{"compound": "Cd3Ni3Te4", "space_group": "No. 6", "system": "-2.4% isotropic strain within the (010) plane", "method": "DFT-PBEsol", "lattice constant a [Å]": 6.230, "lattice constant b [Å]": 4.072, "lattice constant c [Å]": 8.521, "density [g/cm³]": 7.920, "mean distance to the nearest neighbour [Å]": 2.565, "shortest distance from Cd to its first shell of neighbours [Å]": 2.536}
{"compound": "anduoite (ruthenium diarsenide)", "method": "RPBE", "volume [Å³ per atom]": 17.5, "expt.": "volume = 16.61 Å³/atom (diffraction)"}
{"compound": "HfGe2NbO8", "space_group": "No. 21", "system": "uniaxial [010] strain of +1.2%", "method": "DFT-PBE", "lattice constant a [Å]": 5.486, "lattice constant b [Å]": 10.32, "lattice constant c [Å]": 5.486, "density [g/cm³]": 5.822, "mean distance to the nearest neighbour [Å]": 1.982, "shortest distance from O to its first shell of neighbours [Å]": 1.960}
{"compound": "Ga2In2P2SbAs", "space_group": "No. 1", "method": "DFT-r2SCAN", "remark": "doubtful: the gap is so narrow that the bands may be inverted", "hole mass (harmonic mean over directions) [m_e]": 0.113}
{"compound": "BaBiO3", "space_group": "Pm-3m", "method": "DFT-r2SCAN", "density of states within about 0.2 eV of the Fermi level [states/eV per atom]": 0.151}
{"compound": "rutile MgF2", "space_group": "P42/mnm", "system": "+2% biaxial strain in the (001) plane, other dimensions held", "method": "DFT-PBE", "energy relative to the unstrained cell [meV/atom]": 4.543, "mean in-plane stress, positive in tension [GPa]": 3.766}
{"compound": "SnMnSe3", "space_group": "No. 146", "system": "uniaxial [0001] strain of -2%", "method": "DFT-PBE", "density of states within about 0.2 eV of the Fermi level [states/eV per atom]": 0.413, "spin polarisation near the Fermi level [%]": 13.32, "largest spin moment on one atom [μB]": 3.950, "energy relative to the unstrained cell [meV/atom]": 1.351, "uniaxial stress, positive in tension [GPa]": -0.713}
{"compound": "AlB7N8", "space_group": "P-6m2", "method": "PBE+D3(BJ)", "lattice constant a [Å]": 5.185, "lattice constant c [Å]": 6.664, "density [g/cm³]": 2.298, "mean distance to the nearest neighbour [Å]": 1.475}
{"compound": "SrVSn2Si2", "space_group": "Amm2", "method": "DFT-PBEsol", "net magnetic moment [μB per atom]": 0.41}
{"compound": "AuLi2KO2", "space_group": "No. 107", "system": "uniaxial [110] strain of +1%", "method": "SevenNet-0 (machine-learned potential)", "volume [Å³ per atom]": 15.3}
{"compound": "Re3B", "space_group": "No. 63", "method": "DFT-PBE", "lattice constant a [Å]": 2.904, "lattice constant b [Å]": 9.398, "lattice constant c [Å]": 7.346, "density [g/cm³]": 18.86, "mean distance to the nearest neighbour [Å]": 2.236, "shortest distance from Re to its first shell of neighbours [Å]": 2.223, "expt.": "a = 2.89, b = 9.313, c = 7.258 Å (diffraction, on the paper's own axes), density = 19.36 g/cm³ (orthorhombic, theoretical density from lattice)"}
{"compound": "ScInCu2O4", "space_group": "No. 10", "method": "DFT-PBEsol", "volume [Å³ per atom]": 13.2}